At the PBEsol level, Be₂Zn₃SSe₄ in R3m (remark: without LO-TO splitting) shows an ω_max(Γ) of 546 cm^-1.
At the HISS level, LiPd₂Au₉ intermetallic in P3̄m1 (remark: without LO-TO splitting) shows an ω_max(Γ) of 279 cm^-1.
According to PBEsol, ZrAu₆Al intermetallic in P4/mmm (remark: without LO-TO splitting) has an ω_max(Γ) of 192 cm^-1.
According to r2SCAN, Ta₃NbMo₂ intermetallic in P4/mmm (remark: without LO-TO splitting) has an ω_max(Γ) of 224 cm^-1.
According to r2SCAN, InGaAs2 in Cm (+1.5% biaxial strain in the (001) plane) (remark: without LO-TO splitting) has an ω_max(Γ) of 247 cm^-1.
According to PBEsol, the magnesium zinc oxide Mg₃ZnO₄ in P4/mmm (remark: without LO-TO splitting) has an ω_max(Γ) of 598 cm^-1.
According to BEEF-vdW, Cd₃ZnS₃Te in P3m1 ((0001) in-plane biaxial strain of -3%) (remark: without LO-TO splitting) has an ω_max(Γ) of 308 cm^-1.
According to MACE-MPA-0 (machine-learned potential), SnGeTe in P4/nmm (remark: without LO-TO splitting) has an ω_max(Γ) of 118 cm^-1.
At the PBEsol level, Pd₃In intermetallic in Pm3̄m ((111) in-plane biaxial strain of +0.75%) (remark: without LO-TO splitting) shows an ω_max(Γ) of 201 cm^-1.
When MgSiO3 (R-3) at ambient pressure is measured, the highest zone-centre phonon is 802 cm⁻¹ (powder, 293 K, Raman spectroscopy). According to PBEsol, high-pressure clinoenstatite (MgSiO₃) (at p = 2 GPa) (remark: without LO-TO splitting) has an ω_max(Γ) of 1058 cm^-1.
According to PET-OMAD-S (machine-learned potential), the barium gallium oxide Ba₂Ga₂O₅ in C2/m (remark: without LO-TO splitting) has an ω_max(Γ) of 624 cm^-1.
According to SevenNet-0 (machine-learned potential), the scandium indium carbide Sc₂InC in R3̄m (remark: without LO-TO splitting) has an ω_max(Γ) of 452 cm^-1.